DFT results

We ran DFT (PBEsol) on the Hf_i⁰ defect in HfZrCN (R3m, #160) (vs. pure elements, 28 atoms/cell) (remark: doubtful: it includes the strain energy of another functional's geometry) and found that its formation energy is 10.0 eV.

When the (10-10) face of NiAu (R-3m, #166) (5.7-Å-thick slab) is calculated with DFT (PBE), the density of states within about 0.2 eV of the Fermi energy is 1.272 states/eV per atom, the spin polarization ratio near the Fermi energy is -70.17 % and the largest on-site spin moment is 0.726 μ_B.

As measured, Li3VO4 (Pmn21) has a volume of 10.65 Å³/atom (diffraction). When Li3VO4 (Pmn2_1, #31) is calculated with PET-OMat-S (machine-learned potential), the atomic volume is 11 Å^3/atom.

When the (10-10) face of w-AlN (10.8-Å-thick slab) is calculated with MEAM (force field), the surface energy σ is 1.6 J/m2.